Computed values

Stillinger-Weber (force field) run on tetragonal ordered Cd₀.₅Hg₀.₅Te in P4̄m2 finished: atomic volume = 33.8 Å³ per atom
SevenNet-l3i5+D3(BJ) (machine-learned potential) run on orthorhombic BST50 in Imm2 finished: enthalpy of formation = -3.20 eV per atom
PBEsol run on rutile-type iron(II) fluoride finished: theoretical smallest valence-to-conduction band gap at the same k-point = 0.220 eV
PBE run on trigonal rubidium hexafluorostannate in P3̄m1, on the lattice of Rb2GeF6 (remark: doubtful) finished: directionally averaged hole effective mass (harmonic mean) = 5.968 mₑ
PBE run on W3MoS4Se4 in Pm, +1.5% uniaxial strain along [010] finished: theoretical smallest valence-to-conduction band gap at the same k-point = 1.238 eV
PBEsol run on rhombohedral AlGa₄InP₆ in R3, +2% biaxial strain in the (0001) plane finished: atomic volume = 21.6 Å³ per atom
r2SCAN run on ThHf2O6 in P-31m (remark: doubtful: two programs disagree under PBEsol) finished: electron band mass = 1.68 mₑ
PBE+D3(BJ) run on orthorhombic phosphorus in Cmce finished: atomic volume = 17.6 Å³ per atom [experiment: volume 19.03 Å³/atom (293 K, diffraction)]
PET-OMat-S (machine-learned potential) run on cubic TiTa₃B₄ in Pm3̄m (remark: without LO-TO splitting) finished: top zone-centre optical mode = 620 cm^-1
PET-OMAD-S+D3(BJ) (machine-learned potential) run on wurtzite CdSe in P63mc finished: C44 = 11.45 GPa, Poisson's ratio (Voigt–Reuss–Hill average) = 0.392, longitudinal sound speed in the polycrystalline material = 3.550 km/s, S-wave velocity of the polycrystalline material = 1.497 km/s, Debye characteristic temperature from elastic data = 167.4 K [experiment: C44 13.15 GPa (single crystal, 298 K), Poisson's ratio 0.37, longitudinal speed of sound 3.57 km/s (single crystal, low temperature, resonant Brillouin scattering), transverse speed of sound 1540 m/s (hexagonal, class 6mm, piezoelectrically stiffened shear mode v4D), Debye temperature 181 K]
PBEsol run on rhombohedral ScGa₃O₆ in R32 finished: atomic volume = 10.2 Å³ per atom
PBEsol run on tetragonal Mn₂Au₂AsSb in P4mm finished: atomic volume = 17.7 Å³ per atom
r2SCAN+rVV10 run on monoclinic ZnSnO₂ in P2₁/m finished: theoretical E_gap = 1.18 eV
rigid-ion Morse (force field) run on orthorhombic ordered Mg₀.₅Zn₀.₅O in Pmn2₁, +3% uniaxial strain along [010] finished: atomic volume = 12.3 Å³ per atom
MACE-MPA-0 (machine-learned potential) run on rhombohedral Sn₂GeC₂ in R3m (remark: without LO-TO splitting) finished: top zone-centre optical mode = 658 cm^-1
PBE0@PBE run on KLaSn2O6 in P4/mmm finished: theoretical smallest valence-to-conduction band gap at the same k-point = 4.446 eV
PBE+U run on monoclinic ZnGdRbF₆ in P2₁/m finished: magnetic moment = 0.78 Bohr magnetons per atom
PBE+D3(BJ) run on trigonal Sn₃GeS₂Se₆ in P3̄m1, +1.6% biaxial strain in the (0001) plane, other dimensions held finished: energy difference ΔE with respect to the unstrained lattice = 5.130 meV/atom, average in-plane stress (tensile positive) = 2.120 GPa
RPBE run on hexagonal ordered W₀.₅Mo₀.₅Co₃ in P6̄m2 (remark: doubtful: it includes the strain energy of another functional's geometry) finished: enthalpy of formation = 0.01 eV per atom
r2SCAN run on orthorhombic Al₃MgB₈ in Pmmm finished: atomic volume = 8.6 Å³ per atom
PET-OMat-S (machine-learned potential) run on triclinic Al₄AsPSb₂ in P1 finished: bulk modulus K = 59 GPa
PBE run on orthorhombic GeHfCSn in Pmm2 finished: density = 7.502 g/cm3, average nearest-neighbour interatomic distance = 2.305 angstrom, lattice parameter a = 3.427 angstrom, lattice parameter b = 3.660 angstrom, unit cell dimension c = 6.740 angstrom, avg. NN distance at the Hf site (2 neighbors) = 2.155 angstrom
LDA run on fcc copper (remark: doubtful) finished: bulk modulus K = 201 GPa [experiment: bulk modulus 139 GPa (99.90% pure)]
vdW-DF-cx run on orthorhombic Zn₂CuNi in Pmmm, -1.2% biaxial strain in the (010) plane finished: atomic volume = 12.0 Å³ per atom